When Ta2O5 (space group Pmmn) (-0.8% biaxial strain in the (100) plane) is calculated with DFT (r2SCAN) (remark: doubtful: the cell's symmetry or starting geometry may have kept it from a lower structure), the average nearest-neighbor distance ⟨d_NN⟩ is 1.929 angstrom and the d_min(O–first shell) is 1.891 angstrom. When ordered MgTe₀.₅Se₀.₅ (space group #26) is calculated with PET-OMat-S (machine-learned potential), the V/N is 30.5 Å3/atom. When ZrPt₂S₂Te₄ (space group #156) is calculated with BEEF-vdW, the theoretical E_g is 0.00 eV. We ran DFT (r2SCAN) on Pd₃NiSi₂ (space group #115) and found that its directionally averaged bare plasma frequency is 6.405 eV, its in-plane Drude plasma frequency is 6.846 eV, its bare c-axis plasma frequency ω_p,c is 5.418 eV, its directionally averaged resistivity–mean free path product is 9.346 10⁻¹⁶ Ω m², its ab-plane ρ × λ is 7.811 10⁻¹⁶ Ω m² and its ρλ along the c-axis is 15.40 10⁻¹⁶ Ω m². We ran hybrid DFT (HSE06) on AuZn (space group #129) and found that its V/N is 16.3 Å3/atom. In experiments on AuZn (Pm-3m), the volume is 16.23 Å³/atom (diffraction). We ran hybrid DFT (HSE06) on CaLa2PtN (space group P4/mmm) and found that its V/N is 23.6 Å3/atom. When Ti₃Ir₂Pt (space group #123) (+2.4% biaxial strain in the (001) plane, other dimensions held) is calculated with DFT (r2SCAN), the average nearest-neighbor distance ⟨d_NN⟩ is 2.742 angstrom, the d_min(Pt–first shell) is 2.838 angstrom and the longest Pt–neighbour distance in the first coordination sphere is 2.957 angstrom. When Ba₂SrRuO₆ (space group #87) (-1.5% biaxial strain in the (001) plane, other dimensions held) is calculated with DFT (r2SCAN) (remark: not the ground state), the lowest Γ-point phonon frequency excluding acoustic modes (imaginary reported as negative) is 70.22 cm⁻¹. When CaRh₂GeP (space group #107) is calculated with DFT (PBEsol), the mass per unit volume is 7.063 g/cm³, the average nearest-neighbor distance ⟨d_NN⟩ is 2.512 angstrom, the a-axis length is 4.029 angstrom, the lattice parameter c is 10.12 angstrom and the ⟨d_NN⟩ (Ca site, 20-fold coordination) is 3.322 angstrom. We ran RPA@r2SCAN on AuAlSe₂ (space group #166) and found that its formation enthalpy is -0.66 eV/atom. When NbCdI₄ (space group #12) is calculated with HSE06+D3(BJ), the mean density of states in a window of roughly ±0.2 eV centred on E_F is 0.570 states/eV per atom. We ran DFT (PBEsol) on TaNbC (space group #157) and found that its B_0 is 271 GPa.